Calculated properties

Task: estimate the HSE06+D3 result for NOClF4 (I4cm) (1 GPa).
Answer: volume 14 A^3/atom

Q: What does PET-MAD-S 1.6 (machine-learned potential) give for V5W2 (R-3m)?
A: The formation energy from the elements is -0.1 eV atom⁻¹.

Q: What does MACE-MPA-0 (machine-learned potential) give for Ni3Tl2SeS (R3m)?
A: The lowest q = 0 optical phonon frequency ν_opt (minus sign if imaginary) is 49.16 cm⁻¹.

Task: estimate the r2SCAN+rVV10 result for IrCoRhAl4 (Amm2) (biaxially strained by +2% in the (001) plane).
Answer: volume 14 A^3/atom

Task: estimate the r2SCAN meta-GGA result for TlAlF6 (R-3).
Answer: CBM effective mass 0.70 mₑ

Task: estimate the vdW-DF2 result for ZnNiN (P4/mmm).
Answer: second-order elastic constant C33 431.8 GPa, second-order elastic constant C44 22.89 GPa, Poisson's ratio ν_H in the Hill approximation 0.386, isotropic aggregate V_P 5.037 km s⁻¹, transverse elastic wave velocity in the polycrystal 2.170 km s⁻¹ and elastic Debye temperature θ_D 316.5 K

Experiment gives unstrained C6H8N2O2 (P21/c) a volume of 8.64 Å³/atom (173 K, diffraction).
Task: estimate the HSE06+D3(BJ) result for C6H8N2O2 (P21/c) (biaxially strained by +1.2% in the (001) plane).
Answer: volume 9 A^3/atom

Task: estimate the r2SCAN meta-GGA result for CrCo3Sb4 (P-3m1) (uud spin arrangement).
Answer: net magnetic moment μ 0.2 μB/atom

Task: estimate the r2SCAN meta-GGA result for Ca3V2O7 (I4/mmm).
Answer: formation energy from the elements -3.0 eV atom⁻¹

In experiments on unstrained PuB2 (AlB2 type, P6/mmm), a = 3.18 Å. In experiments on unstrained PuB2 (hexagonal, P6/mmm), the density is 12.67 g/cm³ (theoretical density from lattice).
Q: What does DFT (PBEsol) give for AlB2-type PuB2 (uniaxial [0001] strain of +1%) (remark: not the ground state)?
A: The length of lattice vector a is 3.104 Å, the unit cell dimension c is 3.980 Å, the ρ is 13.28 g/cc, the average nearest-neighbor distance is 2.087 Å, the shortest Pu–neighbor distance in the first coordination shell is 2.678 Å and the longest Pu–neighbour distance in the first coordination sphere is 2.678 Å.

Q: What does DFT (PBEsol) give for BaLa2SnO6 (P4/mmm)?
A: The volume is 18 A^3/atom.

Q: What does SCC-DFTB+LJ (tight binding) give for C18H12N4 (P-1) (remark: doubtful)?
A: The CBM effective mass is 4.89 mₑ.

Task: estimate the r2SCAN meta-GGA result for In4Al3Sb4As3 (Imm2).
Answer: calculated direct gap E_g,dir 0.570 eV

Task: estimate the r2SCAN meta-GGA result for Mg5Co6Al (Immm).
Answer: net magnetic moment μ 0.7 μB/atom

Q: What does r2SCAN+D3(BJ) give for C8H10N14O4 (P-1) (biaxially strained by +1% in the (001) plane)?
A: The reciprocal of the direction-averaged inverse hole effective mass is 1.959 mₑ, the total energy per atom referenced to zero strain is 0.188 meV atom⁻¹ and the mean biaxial stress (tension positive) is 0.284 GPa.

Task: estimate the WC result for CsTaBr6 (R-3).
Answer: formation energy from the elements -1.5 eV atom⁻¹

Task: estimate the DFT (PBEsol) result for Sb2RuTiO6 (C2/m).
Answer: D(E) averaged from about 0.2 eV below to about 0.2 eV above E_F 0.337 states/eV per atom

Q: What does r2SCAN meta-GGA give for In2ScB2N5 (Cm)?
A: The ⟨d⟩ from the Sc site to its 4 NNs is 2.085 Å.

Q: What does SevenNet-0 (machine-learned potential) give for Mg2Au10AlGa (P-4m2)?
A: The formation energy from the elements is -0.3 eV atom⁻¹.

Task: estimate the r2SCAN+rVV10 result for Ge3S2Te4 (P3m1) (remark: doubtful: it includes the strain energy of another functional's geometry).
Answer: formation energy from the elements 0.0 eV atom⁻¹

Task: estimate the r2SCAN+rVV10 result for Ag2MoBr6 (R-3) (+1% uniaxial strain along [11-20]).
Answer: volume 27 A^3/atom

Q: What does DFT (PBEsol) give for FeCl2F6 (R-3)?
A: The D(E) averaged from about 0.2 eV below to about 0.2 eV above E_F is 0.567 states/eV per atom, the spin polarisation near the Fermi level is 93.66 % and the largest local magnetic moment (spin contribution) is 2.203 μ_B.

Q: What does rVV10 give for C16H8F6O6S2 (P-1) (at 0.5 GPa) (remark: doubtful)?
A: The reciprocal of the direction-averaged inverse hole effective mass is 2.658 mₑ.

Q: What does DFT (PBEsol) give for Ba4CuPdSi6 (Fmm2)?
A: The bulk modulus K is 61 GPa.